DFT results

* Zr2N2Se in P63/mmc: r2SCAN meta-GGA V/N 15.3 Å³ per atom
* Sr2ZnGe2O7 in P-421m, (101) surface: r2SCAN+rVV10 semilocal electron affinity χ = E_vac − EC 2.54 eV, semi-local DFT ionization potential (IP) 6.27 eV
* LiCe3S6 in Cmc21, (021) surface: r2SCAN+rVV10 surface energy 0.65 J/m2
* Zn3Bi4Sb2 in P-1, (100) surface: DFT (PBEsol) (remark: perhaps lowered by a distortion) surface energy 0.40 J/m2
* Ca3Pd3Al in Cmcm, interstitial H: r2SCAN meta-GGA binding energy of a single interstitial H atom 0.43 eV, V(host + one H atom) − V(host) 3.6 Å3, total magnetic moment of the cell with one extra H atom relative to the pristine cell 0.00 μ_B
* Ba2Sc2O5 in Ima2: HSE06 hybrid DFT E_form -3.25 eV atom⁻¹
* Nb6RuZn in Pm-3, (210) surface: r2SCAN meta-GGA electron work function 4.00 eV
* Ga8O5(BO4)(BO3)3 in Cm: HSE06 hybrid DFT HSE06 minimum same-k energy spacing from the lowest conduction band to the next near the conduction band minimum (up to 5 eV) 1.86 eV
* YTi2Fe9 in R-3m, (0001) surface: r2SCAN meta-GGA r²SCAN adsorption energy of O -1.90 eV, r²SCAN adsorption energy of N -1.59 eV, r²SCAN adsorption energy difference ΔE_N* − ΔE_O* 0.305 eV
* Ca2NiGa in R3m: r2SCAN meta-GGA mass density 3.17 g/cm³, energy relative to competing phases 35 meV/atom, crystal binding energy relative to isolated atoms 3.25 eV atom⁻¹, electronic density of states at the Fermi level N(EF) 0.79 per eV per atom
* U2Tc in Fmmm: r2SCAN+rVV10 V/N 18.2 Å³ per atom
* Ba2FeZr3F20 in P1: r2SCAN meta-GGA E_form -3.74 eV atom⁻¹
* AgMg2AlTe4 in I-42m: HSE06+D3 calculated direct band gap 2.86 eV, calculated Eg^SOC 2.63 eV, mass density 4.71 g/cm³, energy relative to competing phases 39 meV/atom
* CuAlTeS in I212121: r2SCAN+rVV10 hydrogenic donor ionization energy ED 41.4 meV, hydrogenic donor radius 18.5 Å, static relative permittivity εr screening a point charge 9.4
* BaMg6Zn4 in P-6m2, (10-10) surface: r2SCAN meta-GGA r2SCAN E_ads(CH4, molecular) -0.14 eV
* Na2MgSiO4 in Pc: HSE06 hybrid DFT calculated band gap Eg 5.66 eV
* YRe2SiC in Cmcm: r2SCAN meta-GGA mass density 10.75 g/cm³, energy relative to competing phases -29 meV/atom, crystal binding energy relative to isolated atoms 6.84 eV atom⁻¹, electronic density of states at the Fermi level N(EF) 0.43 per eV per atom
* NiSi2 in Fm-3m, neutral Ni vacancy, Ni-rich: r2SCAN meta-GGA ΔEf 2.59 eV
* Ba4Y2O7 in P21/c: r2SCAN meta-GGA bulk modulus B 69 GPa
* CrTaO4 (chromium tantalate) in Cmmm: HSE06 hybrid DFT calculated direct band gap 2.73 eV, mass density 7.61 g/cm³, energy relative to competing phases 25 meV/atom [lab value: CrTaO4 (alloy, P42/mnm): band gap = 2.82 eV (UV-vis diffuse reflectance)]
* CaTi2Bi2O in P4/mmm: r2SCAN meta-GGA largest atomic magnetic moment 0.51 μ_B, volume magnetization μ0M 0.00 T, magnitude of the spin polarization at the Fermi level 0.00 %, FM stabilisation energy against the most favourable competing order -20 meV per magnetic atom
* La3Ge2Si2 in Immm: r2SCAN meta-GGA net magnetization 0.00 μB/atom
* LiIn5O8 in F-43m: r2SCAN+rVV10 elastic shear modulus 53 GPa, E-modulus 140 GPa
* Co2VGa in Fm-3m: r2SCAN meta-GGA E_form -0.32 eV atom⁻¹ [lab value: formation enthalpy = -113 kJ/mol (at 298 K, by direct synthesis calorimetry)]